DFT (PBEsol) predicts that a (001) film of SrO (about 13 Å thick, with Mn for the outermost Sr) has an average nearest-neighbor distance of 2.268 angstrom, a thickness excluding van der Waals radii of 9.811 angstrom and a distance from a substituent to the closest unsubstituted atom of the slab of 2.083 angstrom. DFT (PBE) gives a neutral Na monovacancy (VNa) (14-fold site) in hexagonal NaPt3B in P6/mmm (30-atom cell) an electronic DOS in a window of about ±0.4 eV centered on the Fermi energy of 0.309 states/eV per atom. In the lab, ZnSe0.5Te0.5 (alloy, F-43m) shows a band gap of 2.12 eV. WC gives trigonal Zn2SeTe in P3m1 a computed minimum vertical band gap of 0.521 eV. DFT (PBE) predicts that a (0001) surface slab of tungsten disilicide (about 9 Å thick, with Ta for the outermost W) has an electronic DOS in a window of about ±0.2 eV centered on the Fermi energy of 0.679 states/eV per atom. DFT (PBEsol) gives Pt2Mo-type VNi2 in Immm an electronic DOS in a window of about ±0.4 eV centered on the Fermi energy of 0.858 states/eV per atom. HSE06@PBE gives a (110) slab of tetragonal NaAgCl2 in P4/mmm (11.0 Å film) a computed minimum vertical band gap of 4.270 eV. In experiments on MnS2 (pyrite, Pa-3), the ordered moment is 5 μB (for Mn). WC predicts that cubic manganese disulfide in Pa-3 has an electronic DOS in a window of about ±0.4 eV centered on the Fermi energy of 0.631 states/eV per atom, a spin polarization near E_F of -95.47 % and a maximum local spin moment of 1.153 Bohr magnetons. DFT (LDA) predicts that a (11-20) slab of hexagonal TaNbC2 in P-6m2 (3.7 Å film) has a surface formation energy of 2.53 J m-2. MACE-MPA-0 (machine-learned potential) predicts that BaSr2Sn3O9 in P-3m1 has an elastic stiffness c44 of 83.95 GPa, a largest normal-mode wavenumber at the simulation cell's Brillouin-zone center of 735.1 cm^-1, a Poisson's ratio ν_H in the Hill approximation of 0.255, a polycrystalline longitudinal sound velocity of 6.184 km s⁻¹, a transverse wave speed c_T in a polycrystalline solid of 3.546 km s⁻¹ and an elastic Debye temperature θ_D of 485.0 K. DFT (LDA) gives Hf2NbN3 in Cmcm (remark: doubtful) an electronic DOS in a window of about ±0.4 eV centered on the Fermi energy of 0.364 states/eV per atom. DFT (PBEsol) predicts that a (100) slab of orthorhombic Ag2PdSn in Pmn2_1 (9.4 Å film) has an average nearest-neighbor distance of 2.793 angstrom, a vertical distance between the film's topmost and bottommost nuclei of 7.262 angstrom and a minimum distance between any two atoms of 2.698 angstrom. DFT (PBEsol) predicts that an Al-for-Si substitution (AlSi) (3-fold site) in trigonal WRuSi in P31m (1 in 9) has a substitution energy of 1.24 eV. DFT (PBEsol) gives a vanadium-for-Fe substitution (6-fold site) in rhombohedral Fe3Co3O8 in R-3m (1 in 6) (remark: doubtful) an electronic DOS in a window of about ±0.4 eV centered on the Fermi energy of 0.669 states/eV per atom, a spin polarization near E_F of -81.38 %, a net spin magnetic moment per cell of 15 Bohr magnetons and a maximum local spin moment of 3.389 Bohr magnetons. DFT (r2SCAN) predicts that Th2Zn in I4/mcm has an electronic DOS in a window of about ±0.4 eV centered on the Fermi energy of 1.023 states/eV per atom. SevenNet-0 (machine-learned potential) gives ScAlO3 in C2/m a frequency of the lowest Γ-point optical mode (negative values denote imaginary frequencies) of 119.8 cm^-1. DFT (r2SCAN) predicts that a neutral Zn monovacancy (VZn) (site 2 of 2) in rhombohedral Zn2HfSnO6 in R3 (40-atom cell, from the pure elements) (remark: doubtful: it includes the strain energy of another functional's geometry) has a defect formation enthalpy ΔH_f of 5.95 eV. DFT (LDA) predicts that monoclinic SnMoSe2S2 in Pm has an electronic DOS in a window of about ±0.4 eV centered on the Fermi energy of 0.344 states/eV per atom. PBE+rVV10L predicts that a sheet of In2GaTe4 in P3m1 (1 layer) (remark: doubtful) has a workfunction of 4.09 eV. When ZnGeAs2 (I-42d) is measured, the volume is 22.40 Å³/atom (diffraction). DFT (PBE) predicts that chalcopyrite zinc germanium arsenide in I-42d has an average volume per atom of 23.5 Å³/atom. optB88-vdW gives monoclinic Ge5Si in P2_1 a computed width of the largest electronic gap close to E_F of 0.375 eV and a computed ε(lowest unoccupied) − ε(highest occupied) of 0.375 eV. PBE+U predicts that a neutral Cr monovacancy (VCr) in monoclinic HCrO2 in Pm (32-atom cell) has a net spin magnetic moment per cell of 2 Bohr magnetons and a maximum local spin moment of 2.855 Bohr magnetons. DFT (LDA) predicts that cubic Sc4MgZnS8 in F-43m has a computed bandgap of 0.78 eV. DFT (PBEsol) predicts that a (101) slab of tetragonal dicobalt boride in I4/mcm (6.4 Å film) has a surface formation energy of 3.13 J m-2. DFT (PBEsol) gives a vanadium-for-Ti substitution in tetragonal Li5TiNAs2 in P4/mmm (1 in 4) (remark: doubtful) a maximum local spin moment of 0.699 Bohr magnetons.